Benchmark for C2H8N2O3 (Pna21)

### Volume
| source | value | notes |
|---|---|---|
| r2SCAN+rVV10 | 8.47 Å³/atom | calculated |
| expt. | 9.27 Å³/atom | 173 K, diffraction |